crystal & symmetry & system & observed & functional & remark & result \\
\hline
rock-salt ZnTe & - & - & - & PBEsol & - & density of states within about 0.2 eV of the Fermi level 0.503 states/eV per atom; mean Fermi velocity 6.767 10⁵ m/s \\
Ga2Al2PAs3 & Fmm2 & +0.75% biaxial strain in the (001) plane & - & OFR2 & - & energy relative to the unstrained cell 0.977 meV/atom; mean in-plane stress, positive in tension 0.898 GPa \\
AuCd & P4/mmm & - & AuCd (Pm-3m): volume = 18.30 Å³/atom (diffraction) & TM & - & volume 18.3 Å³ per atom \\
CaSc2SnO6 & R3 & - & - & PBEsol & - & hole mass (harmonic mean over directions) 2.617 m_e; shear modulus (Hill average) 70.67 GPa; Young's modulus (Hill average) 184.5 GPa; elastic constant C11 278.2 GPa; elastic constant C12 135.6 GPa \\
Nb2MnRu & Fm-3m & - & - & PBEsol & doubtful & density of states within about 0.2 eV of the Fermi level 0.998 states/eV per atom \\
NbCoCuAl & F-43m & - & - & r²SCAN & - & bulk modulus 194 GPa \\
PtSiO3 & C2/m & - & - & SCAN+rVV10 & - & energy of formation -1.79 eV per atom \\
CaZnSiTe4 & I-4 & - & - & PBEsol & - & hole mass (harmonic mean over directions) 1.312 m_e; shear modulus (Hill average) 6.33 GPa; Young's modulus (Hill average) 16.99 GPa; highest zone-centre vibration of the computed cell 367.4 cm⁻¹; Poisson's ratio (Hill average) 0.342; longitudinal speed of sound in a polycrystal 2.356 km/s \\
GeSi2 & I-4m2 & biaxial ε∥ = -2%, (001) plane & - & PBEsol & - & volume 20.3 Å³ per atom \\
WZrGe2 & P-6m2 & constrained to the WTiGe2 lattice & - & optB88-vdW & doubtful & density of states within about 0.2 eV of the Fermi level 0.568 states/eV per atom \\
CuNbO3 & C2/m & +2% biaxial strain in the (001) plane, other dimensions held & - & PBEsol & without LO-TO splitting & top optical phonon 880 cm⁻¹ \\
CaLaZn2As2 & P-3m1 & - & - & PBEsol & - & resistivity at 300 K 103.6 μΩ cm \\
Sc5Ga3N8 & P4mm & - & - & SG4 & doubtful: the gap is so narrow that the bands may be inverted & hole mass (harmonic mean over directions) 0.359 m_e \\
Ge2STe & Cm & - & - & r²SCAN & doubtful: it relaxed to a cell whose proportions differ from the given one's by over 8% & volume 25.0 Å³ per atom \\
Ca3CuAg2 & P4/mmm & - & - & HSE06 & - & volume 25.5 Å³ per atom \\
Ca2C3 & C2/m & - & - & PET-OMat-S (machine-learned potential) & - & energy of formation -0.22 eV per atom \\